First-principles data

* KIn2CSb (space group P4mm): TPSS (remark: doubtful) mean density of states in a window of roughly ±0.2 eV centred on EF 0.293 states/eV per atom
* L12 Au3Cu, +1.5% (001) biaxial strain: r2SCAN meta-GGA mean density of states in a window of roughly ±0.2 eV centred on EF 0.238 states/eV per atom, mean carrier speed at the Fermi energy 9.840 10⁵ m/s, strain energy 2.864 meV atom⁻¹, mean in-plane stress σ∥ (positive = tensile) 1.658 GPa
* TaW2 (space group Fmmm), +2.4% (001) biaxial strain: r²SCAN+SOC mean density of states in a window of roughly ±0.2 eV centred on EF 0.470 states/eV per atom, mean carrier speed at the Fermi energy 6.900 10⁵ m/s, strain energy 22.63 meV atom⁻¹, mean in-plane stress σ∥ (positive = tensile) 8.637 GPa
* Nb3Se6Ta (space group Pm), +2% (001) biaxial strain: r2SCAN meta-GGA mean density of states in a window of roughly ±0.2 eV centred on EF 0.436 states/eV per atom
* GeHgTe2 (space group R-3m): SCAN mean density of states in a window of roughly ±0.2 eV centred on EF 0.376 states/eV per atom, mean carrier speed at the Fermi energy 9.391 10⁵ m/s
* C5TiW3Zr (space group R3m), -2.4% (0001) biaxial strain: DFT (PBE) mean density of states in a window of roughly ±0.2 eV centred on EF 0.399 states/eV per atom
* B1 zirconium nitride: DFT (PBEsol) mean density of states in a window of roughly ±0.2 eV centred on EF 0.329 states/eV per atom, mean carrier speed at the Fermi energy 10.30 10⁵ m/s, modulus of rigidity (Hill average) 159.9 GPa, E_VRH 400.7 GPa, elastic constant C11 589.2 GPa, elastic constant C12 110.4 GPa; vs lab value: shear modulus 159 GPa (NaCl type), Young's modulus 510 GPa (fcc), C11 471 GPa (rock salt), C12 88 GPa (295 K, neutron scattering)
* BiMn2Sb (space group P-6m2): r2SCAN meta-GGA mean density of states in a window of roughly ±0.2 eV centred on EF 0.388 states/eV per atom, mean carrier speed at the Fermi energy 5.709 10⁵ m/s, degree of spin polarisation around EF -4.51 %, highest spin magnetic moment among all atomic sites 3.830 μB
* Ga2LaLuS6 (space group P4/mmm): DFT (PBEsol) mean density of states in a window of roughly ±0.2 eV centred on EF 0.244 states/eV per atom
* CCr4N4Ta (space group P3m1): revPBE mean density of states in a window of roughly ±0.2 eV centred on EF 0.590 states/eV per atom
* Li2NaPb (space group Fm-3m): DFT (PBEsol) mean density of states in a window of roughly ±0.2 eV centred on EF 0.422 states/eV per atom, mean carrier speed at the Fermi energy 6.462 10⁵ m/s
* Cu (copper) (space group Cmcm): r2SCAN meta-GGA mean density of states in a window of roughly ±0.2 eV centred on EF 0.278 states/eV per atom, mean carrier speed at the Fermi energy 10.87 10⁵ m/s
* CsCl-type AgSc: DFT (PBEsol) mean density of states in a window of roughly ±0.2 eV centred on EF 0.866 states/eV per atom, mean carrier speed at the Fermi energy 4.275 10⁵ m/s, modulus of rigidity (Hill average) 36.26 GPa, E_VRH 96.08 GPa, elastic constant C11 122.5 GPa, elastic constant C12 75.93 GPa
* Nb3W4Mo (space group Cmm2): vdW-DF mean density of states in a window of roughly ±0.2 eV centred on EF 0.643 states/eV per atom
* CdO4Sn3 (space group Pmm2): PBE+D3 (remark: doubtful) mean density of states in a window of roughly ±0.2 eV centred on EF 0.097 states/eV per atom
* VWN2 (space group Imm2): DFT-LDA mean density of states in a window of roughly ±0.2 eV centred on EF 0.510 states/eV per atom, mean carrier speed at the Fermi energy 3.952 10⁵ m/s
* AuO2 (space group Cmcm): DFT (PBEsol) mean density of states in a window of roughly ±0.2 eV centred on EF 0.772 states/eV per atom
* AgIrW2 (space group Pmm2), at p = 3 GPa: DFT (PBE) mean density of states in a window of roughly ±0.2 eV centred on EF 0.665 states/eV per atom, mean carrier speed at the Fermi energy 3.875 10⁵ m/s
* NbC (niobium monocarbide) (space group F-43m): DFT (PBEsol) mean density of states in a window of roughly ±0.2 eV centred on EF 0.488 states/eV per atom, mean carrier speed at the Fermi energy 5.454 10⁵ m/s
* MoS2Se2Ta (space group P3m1), at p = 4.5 GPa: DFT-LDA mean density of states in a window of roughly ±0.2 eV centred on EF 0.446 states/eV per atom
* CuMg3S4 (space group P-6m2): DFT (PBE) mean density of states in a window of roughly ±0.2 eV centred on EF 0.655 states/eV per atom, highest spin magnetic moment among all atomic sites 0.001 μB
* GeNi2Pt2Si3 (space group Pm): optB86b-vdW mean density of states in a window of roughly ±0.2 eV centred on EF 0.241 states/eV per atom
* B2MnNiP2 (space group Pm): DFT (PBEsol) mean density of states in a window of roughly ±0.2 eV centred on EF 0.395 states/eV per atom, degree of spin polarisation around EF -7.24 %, highest spin magnetic moment among all atomic sites 1.518 μB
* Al2Nb3Ta3 (space group Pmm2), lattice fixed to that of Nb3Mo3Al2: DFT (PBE) mean density of states in a window of roughly ±0.2 eV centred on EF 1.375 states/eV per atom
* BeCGeTe (space group I212121), -1.6% [100] uniaxial strain: r2SCAN meta-GGA (remark: doubtful) mean density of states in a window of roughly ±0.2 eV centred on EF 0.093 states/eV per atom
* C4Nb3Zr (space group R-3m), +1% (0001) biaxial strain: DFT (PBEsol) mean density of states in a window of roughly ±0.2 eV centred on EF 0.332 states/eV per atom, strain energy 3.828 meV atom⁻¹, mean in-plane stress σ∥ (positive = tensile) 5.598 GPa
* Ag5CdSn2 (space group Pmm2): optB88-vdW mean density of states in a window of roughly ±0.2 eV centred on EF 0.254 states/eV per atom
* HfPtSi2 (space group Pmn21), -3% (100) biaxial strain: DFT (PBE) mean density of states in a window of roughly ±0.2 eV centred on EF 0.359 states/eV per atom, strain energy 20.69 meV atom⁻¹, mean in-plane stress σ∥ (positive = tensile) -7.239 GPa
* AsInNV (space group P3m1): DFT-LDA mean density of states in a window of roughly ±0.2 eV centred on EF 0.855 states/eV per atom, highest spin magnetic moment among all atomic sites 0.000 μB, degree of spin polarisation around EF 36.81 %
* MnSe6Sr2Ti (space group Fm-3m): TPSS mean density of states in a window of roughly ±0.2 eV centred on EF 0.443 states/eV per atom, degree of spin polarisation around EF 26.64 %, highest spin magnetic moment among all atomic sites 3.137 μB
* A15 tantalum: DFT (PBEsol) mean density of states in a window of roughly ±0.2 eV centred on EF 0.983 states/eV per atom
* Zr2NbN3 (space group I4/mmm), +1.5% uniaxial strain along [001], other dimensions held: WC mean density of states in a window of roughly ±0.2 eV centred on EF 0.406 states/eV per atom